Computed values

Compound	Space group	System	Theory	Remark	Result	measured
face-centered cubic platinum	-	-	GGA-PBE	-	C44 66.54 GPa; ν (Hill average) 0.395; v_L (polycrystal) 3.975 km s⁻¹; polycrystalline shear wave velocity 1.653 km s⁻¹; Θ_D (elastic) 223.0 K	C44 = 76.5 GPa (single crystal, 300 K), Poisson's ratio = 0.39 (fcc, 293 K), longitudinal speed of sound = 3.96 km/s (polycrystal, 293 K), transverse speed of sound = 1.67 km/s (polycrystal, 293 K), Debye temperature = 225 K
ScPb2NbO6	Amm2	-	GGA-PBE	-	calculated minimum vertical band gap 2.873 eV	ScPb2NbO6 (alloy, Pm-3m): band gap = 3.2 eV (optical absorption edge)
MnP2FeO6	R3, no. 146	-1.5% (0001) biaxial strain	GGA-PBE	-	ε_⊥ (normal to the (0001) plane) 0.344 %	-
Co2PtNi5	P4/mmm, no. 123	-	PET-OMat-S (machine-learned potential)	-	E_form -0.02 eV per atom	-
CdIn2GeO6	P-6m2	at 5 GPa	r2SCAN+rVV10	-	average DOS within approximately ±0.2 eV of the Fermi level 0.073 states/eV per atom	-
WZ indium(III) arsenide	-	-	HSE	-	calculated minimum vertical band gap 0.232 eV	InAs (wurtzite, P63mc): band gap = 0.48 eV (nanostructure, 10 K, polarized photocurrent spectroscopy)
SiGe3O8	C2, no. 5	-1.6% (010) biaxial strain	GLLB-SC	-	m_e* 0.58 m₀	-
In2SeS	-	sheet	GGA-PBEsol	-	average in-plane Young's modulus Y_2D 54.27 N/m	-
Ag2Sc2TeSe3	Fmm2, no. 42	-	r²SCAN	-	B_0 49 GPa	-
Hf2V	P-3m1	-1% biaxial strain in the (0001) plane	GGA-PBE	-	average DOS within approximately ±0.2 eV of the Fermi level 1.035 states/eV per atom; strain-induced change in total energy 2.521 meV/atom; half-trace of the in-plane stress tensor (compression negative) -1.996 GPa	-
Ga2PAs	P3m1, no. 156	-	PBE+D3	-	volume per atom 22.2 Å3/atom	-
MgO	Fm-3m	+2.4% biaxial strain in the (001) plane, other dimensions held	GGA-PBEsol	-	hole effective mass (harmonic mean over directions) 0.826 m₀; strain-induced change in total energy 11.44 meV/atom; half-trace of the in-plane stress tensor (compression negative) 8.045 GPa	-
W4Mo3N7	P-6m2, no. 187	P-6m2 atomic arrangement with 7% mixed pairs	revPBE	-	average DOS within approximately ±0.4 eV of the Fermi level 0.548 states/eV per atom	-
HfMoN2	P-3m1	+1.6% biaxial strain in the (10-10) plane	r²SCAN	doubtful: the k-mesh, or the interpolation on it, may be too coarse	average DOS within approximately ±0.2 eV of the Fermi level 0.265 states/eV per atom; average band velocity magnitude at E_F 3.432 10⁵ m/s	-
Heusler MnCo2Si	Fm-3m, no. 225	-	LDA	-	volume per atom 10.5 Å3/atom	volume = 11.09 Å³/atom (diffraction)
HfSeO	-	freestanding sheet, biaxially strained in plane by +0.5%	r²SCAN	doubtful	EA 2.26 eV	-
KMgSb	P4/nmm, no. 129	-	r2SCAN0	-	calculated minimum vertical band gap 2.959 eV	-
B1-molybdenum mononitride	Fm-3m, no. 225	-	GGA-PBEsol	-	E_form -0.22 eV per atom	MoN (phase not stated): formation enthalpy = -70 kJ/mol
GeSiO4	P2	on the lattice of TiSiO4	GGA-PBE	-	average nearest-neighbor distance 1.688 angstrom; ⟨d⟩ from the Ge site to its 4 NNs 1.779 angstrom	-
Ag5In3Sb4	Pmm2	-	GGA-PBE	-	calculated band gap E_g 0.00 eV	-
Ge3Si2	R3m, no. 160	-1.6% (0001) biaxial strain	GGA-PBE	-	hole effective mass (harmonic mean over directions) 0.108 m₀; strain-induced change in total energy 6.787 meV/atom; half-trace of the in-plane stress tensor (compression negative) -3.032 GPa	-
Ge11Sn	Cm	-	PET-OMAD-S (machine-learned potential)	-	Θ_D (elastic) 295.9 K	-
SnOS	P4/nmm	-	PBE+D3(BJ)	-	volume per atom 15.6 Å3/atom	-
Hg6PAs3	R-3m, no. 166	-	SevenNet-0 (machine-learned potential)	doubtful: it relaxed to a cell whose proportions differ from the given one's by over 8%; without LO-TO splitting	highest-frequency Γ mode without LO–TO splitting 126 cm-1	-